Q: What does DFT-PBE give for α-cristobalite SiO2 [P41212] (remark: doubtful)?
A: The volume is 15.2 Å³ per atom.
Measurements on SiO2 (P41212) find a volume of 14.40 Å³/atom (338 K, diffraction).

Q: What does DFT-PBE give for Fe5Mo3 [Im-3m] (+3.6% biaxial strain in the (111) plane)?
A: The volume is 13.7 Å³ per atom.